[PBEsol] 3C-SiC: computed VBM–CBM gap = 1.4 eV; vs observed: band gap = 2.39 eV (3C, 298 K)
[PBE] HfSeTe, ultrathin sheet: computed VBM–CBM gap = 0.0 eV
[LDA] Au3Cu3Sn2 (Amm2), +1.12% [001]/[100] shear strain: computed VBM–CBM gap = 0.0 eV
[PBE] Y2AlCoO6 (P-6m2), lattice fixed to that of Y2MnCoO6: computed VBM–CBM gap = 0.0 eV
[GW (G₀W₀@PBEsol)] PtO2 (P63mc), -3% uniaxial strain along [1-100]: computed VBM–CBM gap = 2.6 eV; vs observed: PtO2 (P-3m1): band gap = 1.3 eV (film, optical)
[revTPSS] Sc3BSn (Pm-3m), lattice fixed to that of Sc3BPb: computed VBM–CBM gap = 0.0 eV
[HSEsol] Na3InF6 (Fm-3m): computed VBM–CBM gap = 6.9 eV
[WC] LuRu3B2 (P6/mmm), -1.5% biaxial strain in the (0001) plane: computed VBM–CBM gap = 0.0 eV; vs observed: unstrained LuRu3B2 (P6/mmm): band gap = 0 eV (a metal, no gap)
[HSE06] HfSSe (P3m1), (0001) plane strained biaxially by -3.6% (remark: doubtful: the step to a band edge, which was taken from another method's bands, may not hold here): computed VBM–CBM gap = 0.6 eV
[optB88-vdW] ordered Na2Mo0.5W0.5O4 (F-43m), uniaxial [110] strain of -1.2%: computed VBM–CBM gap = 4.5 eV
[PBEsol] In3GaSbBi3 (Pmm2), +1% [100] uniaxial strain, lateral dimensions fixed: computed VBM–CBM gap = 0.0 eV
[PBEsol] TaRhCu2 (P4/mmm): computed VBM–CBM gap = 0.0 eV
[GLLB-SC] Y4N3F3 (P2/m): computed VBM–CBM gap = 2.7 eV
[HSEsol] YTaO4 (P-4m2): computed VBM–CBM gap = 3.9 eV; vs observed: YTaO4 (phase not stated): optical gap = 5.1 eV (undoped, absorption and luminescence spectra)
[WC] ordered Sc0.75In0.25N (Pmmm): computed VBM–CBM gap = 0.7 eV
[PBE] Hf2TiMoSi4 (Pmm2): computed VBM–CBM gap = 0.0 eV
[PBEsol] CoPtPdNi (Pm), +0.5% biaxial strain in the (001) plane: computed VBM–CBM gap = 0.0 eV
[HSEsol] ordered SbBrCl0.5I1.5, ultrathin sheet: computed VBM–CBM gap = 3.0 eV
[PBE] TaWMoP3 (Amm2), uniaxial [100] strain of +2.4%: computed VBM–CBM gap = 0.0 eV
[PBE] HgPbSTe (R3m): computed VBM–CBM gap = 0.2 eV
[PBE] MnPtTe2 (Pmma), uniaxial [100] strain of -1%: computed VBM–CBM gap = 0.0 eV
[PBEsol] Ni3Ag3GaBi (Pmm2), at 10 GPa: computed VBM–CBM gap = 0.0 eV
[SCAN] TiNi (Pmma), at 9 GPa: computed VBM–CBM gap = 0.0 eV; vs observed: TiNi (phase not stated) at ambient pressure: band gap = 0 eV (metallic, no gap)
[mBJ] HfSiO4 (Cmmm): computed VBM–CBM gap = 3.6 eV; vs observed: HfSiO4 (amorphous): band gap = 6.0 eV
[HSE06@PBE] SnZr2S6, ultrathin sheet: computed VBM–CBM gap = 1.6 eV
[HSE06] ordered AlP0.5As0.25Sb0.25 (Cm), lattice fixed to that of Ga4P2AsSb: computed VBM–CBM gap = 1.3 eV
[HSE06@PBE] Sr6CN2Te (P4/mmm), at 6 GPa: computed VBM–CBM gap = 0.8 eV
[mBJ] Na4HgSb2 (R-3m): computed VBM–CBM gap = 1.6 eV
[LDA] ScInGeS (P3m1): computed VBM–CBM gap = 0.0 eV
[GW (G₀W₀@PBEsol)] argutite (GeO2), uniaxial [001] strain of -0.75%: computed VBM–CBM gap = 3.8 eV; vs observed: unstrained GeO2 (rutile, P42/mnm): band gap = 4.68 eV (10 K, optical absorption)
[PBE] KCuCl2 (P4/mmm): computed VBM–CBM gap = 0.2 eV
[HSE06@PBE] ZnBe2N2 (P-3m1): computed VBM–CBM gap = 4.7 eV